## BeAg2SnTeS3 (space group P1)
HSE06 results
energy of mixing from BeAg2SnS4 and BeAg2SnTe4 in the I-4 structure: 22.24 meV/atom

## (10-10)-oriented AgAlO2 surface (space group P63/mmc), thickness t = 5.0 Å
SG4 results
remark: doubtful: it includes the strain energy of another functional's geometry
surface energy: 0.91 J/m2

## InMnGaF6 (space group P312), Li_i^0, 27-atom simulation cell
HSE06 results
remark: doubtful
theoretical widest gap near the Fermi level: 1.589 eV

## Mg2MnAu9 (space group P4/mmm), Mg_Au^0 (site 1 of 4), 24-atom simulation cell
r2SCAN results
remark: doubtful
density of states within about 0.4 eV of the Fermi level: 0.294 states/eV per atom

## (001)-oriented MgRhIn2 surface (space group Cmcm), thickness t = 16.8 Å
r2SCAN results
surface energy: 1.03 J/m2

## BeCd3O4 (space group Pmn21), In_Cd (site 2 of 2), substitution level 1/12
r2SCAN results
lattice constant a: 6.711 Å
lattice constant b: 5.814 Å
lattice constant c: 5.413 Å
mean distance from the doped site to its 4 nearest neighbours: 2.087 Å
change in volume per atom: 0.192 %

## trirutile-type MgBi2O6, S_O (site 1 of 2), substitution level 1/24
LDA results
remark: doubtful: it includes the strain energy of another functional's geometry
substitution energy: 3.14 eV

## HCdOF, thin film exposing the (010) face, ≈11-Å-thick layer with the outermost F substituted by Cl, indices in the ordered crystal's lattice basis
N12-SX results
electron affinity: 4.49 eV

## (11-20)-oriented Ni2In3 surface (space group P-3m1), thickness t = 4.4 Å
HSE06 results
remark: doubtful
density of states within about 0.2 eV of the Fermi level: 0.370 states/eV per atom

## PdSe (space group P42/m)
PET-MAD-S 1.6 (machine-learned potential) results
energy of formation: -0.39 eV/atom

## BaCu2Se2 (space group Pnma)
PBEsol results
volume: 20.7 Å³/atom
lab value: volume = 21.75 Å³/atom (diffraction)

## Ni3AsS, thin film exposing the (010) face, ≈13-Å-thick layer with the outermost S substituted by Se, indices in the ordered crystal's lattice basis
GAM results
density of states within about 0.2 eV of the Fermi level: 0.734 states/eV per atom

## BaPtBi (space group P63/mmc), (11-20) surface, 7.0 Å film
PBEsol results
surface energy: 0.80 J/m2

## InGa2Al5N8 (space group C222), Al_Ga^0, 32-atom cell, μi = μi(pure element)
HSE06 results
remark: doubtful: it includes the strain energy of another functional's geometry
defect formation energy: -1.85 eV

## (100)-oriented Pb4SnTe5 surface (space group I4/mmm), thickness t = 9.1 Å
HSE06 results
theoretical band gap: 1.09 eV
lab value: Pb0.8Sn0.2Te (alloy, Fm-3m): band gap = 0.21 eV (300 K, p-type, near-surface region, from extrapolation of capacitance curve, electrolyte capacitance-voltage)

## La2GaN3 (space group C2/c)
HSE06 results
energy of formation: -1.12 eV/atom